## OsBaN3 in Pmc21, orthorhombic
DFT-r2SCAN results
remark: doubtful
formation energy from the elements: -0.28 eV per atom

## CsPo in Pbam, orthorhombic, under biaxial strain of +3% in the (001) plane
DFT-r2SCAN results
calculated Eg: 0.81 eV

## SnAl2GaRhSc3Ge in Ima2, orthorhombic
DFT-PBEsol results
formation energy from the elements: -0.80 eV per atom

## Ti3NbAl2N2 in P3m1
DFT-PBEsol results
R(589 nm): 49.12 %
refractive index n (λ = 589 nm): 4.019
extinction coefficient at 589 nm: 2.531
refractive index n (λ = 193 nm): 1.648
extinction coefficient at 193 nm: 2.637

## Al4PtCo2 in Imm2, orthorhombic
DFT-HSE06 results
near-Fermi-level density of states (DOS, window half-width ≈ 0.2 eV): 0.237 states/eV per atom

## Al3W3Mo2 in Cmm2
MACE-MPA-0 (machine-learned potential) results
formation energy from the elements: -0.02 eV per atom

## NbHf3C2Si2 in P3m1, trigonal, +3% [1-100] uniaxial strain
TM results
near-Fermi-level density of states (DOS, window half-width ≈ 0.2 eV): 0.432 states/eV per atom

## Hg2Pb4Se5Te in P-3m1, trigonal
rVV10 results
formation energy from the elements: -0.40 eV per atom

## KScSeTe in R3m
PET-MAD-S 1.6 (machine-learned potential) results
volume: 29.2 Å^3/atom

## CdMg3Zn4Se8 in P3m1
DFT-HSE06 results
calculated minimum direct energy gap: 2.206 eV

## Sc3CoCu2 in P4/mmm
PET-OMat-S (machine-learned potential) results
remark: without LO-TO splitting
ω_max(Γ): 262 cm^-1

## AlIn2Cd3 in Cmmm, orthorhombic, under biaxial strain of -1.2% in the (001) plane
DFT-r2SCAN results
remark: doubtful
strain energy: 1.903 meV per atom

## Pd3Sn in P63/mmc, on the lattice of Ag3Sn
PBEsol+DMFT results
largest screened d-shell local moment in the paramagnetic phase: 0.014 μ_B
largest instantaneous d-shell moment m_inst: 0.671 μ_B
mass enhancement m*/m: 1.038

## InCoCa in Pnma, orthorhombic, in the CaRhIn lattice
DFT-PBEsol results
net spin moment: 0.03 Bohr magnetons per atom

## WAlO4 in C2/m, +2% biaxial strain in the (100) plane
DFT-r2SCAN results
volume: 10.1 Å^3/atom
experiment: unstrained WAlO4 (C2/m): volume 9.78 Å³/atom (diffraction)

## Sn3Ge3Cl16 in P1, triclinic, +4.5% [100] uniaxial strain
r2SCAN+rVV10 results
lattice constant a: 6.614 Å
cell length b: 6.954 Å
cell length c: 13.02 Å
density: 3.217 g/cc
mean NN distance: 2.361 Å
distance from germanium to the closest atom in its first coordination shell: 2.184 Å

## C24H18NPS in P-1, triclinic
rVV10 results
volume: 10.2 Å^3/atom
experiment: volume 10.67 Å³/atom (293 K, diffraction)

## Cd3ZnS4 in P-43m, cubic
DFT-PBEsol results
calculated Eg: 1.20 eV

## Na3MnO4 in I-42m
DFT-r2SCAN results
hole conductivity effective mass (directional harmonic mean): 3.201 m0
largest atomic spin magnetic moment: 1.719 μ_B

## C4H9PO4S in Pc, monoclinic, +3% [001] uniaxial strain
DFT (LDA) results
remark: doubtful
effective mass of electrons: 4.39 m0

## Ga2HfFeMn in I-4m2, tetragonal, in the MnFeHfSi2 lattice
DFT-r2SCAN results
net spin moment: 0.84 Bohr magnetons per atom

## Al15La3Ge5O37 in Cc, monoclinic
MACE-MPA-0 (machine-learned potential) results
formation energy from the elements: -2.79 eV per atom

## V2SnO6 in C2/c, monoclinic, in the SnNb2O6 lattice
DFT-HSE06 results
E_onset (α = 10 μm⁻¹): 1.900 eV
R(589 nm): 26.75 %
refractive index n (λ = 589 nm): 3.044
extinction coefficient at 589 nm: 0.519
refractive index n (λ = 193 nm): 1.974
extinction coefficient at 193 nm: 1.438

## MnAu5Ag4 in P2/m, monoclinic
DFT-r2SCAN results
remark: not the ground state
net spin moment: 0.44 Bohr magnetons per atom

## VCo5Al2 in R-3m
r2SCAN+rVV10 results
remark: doubtful
net spin moment: 0.86 Bohr magnetons per atom

## epsilon-tellurium(IV) iodide, +2.25% [001] uniaxial strain
PET-MAD-S 1.6+D3(BJ) (machine-learned potential) results
strain energy: 1.025 meV per atom
uniaxial stress σ (positive in tension): 0.335 GPa

## In2AgAsS2 in I-4m2, tetragonal
mBEEF results
formation energy from the elements: -0.44 eV per atom

## LiSb3O4Cl2 in Amm2, orthorhombic
DFT-PBEsol results
transverse elastic wave velocity in the polycrystal: 2.278 km/s
ΘD (elastic): 299.4 K

## Ge3H12AlN in R3m, rhombohedral
rVV10 results
remark: doubtful
effective mass of electrons: 0.72 m0

## SnPd5Re in P4/mmm, tetragonal
PET-OMat-S (machine-learned potential) results
remark: without LO-TO splitting
ω_max(Γ): 222 cm^-1

## Ni5Ti in P63/mmc, hexagonal
DFT-PBEsol results
bulk modulus: 213 GPa

## BiSbTe3, sheet, +4% uniaxial strain along a shortest lattice vector
HSEsol results
calculated minimum direct energy gap: 1.160 eV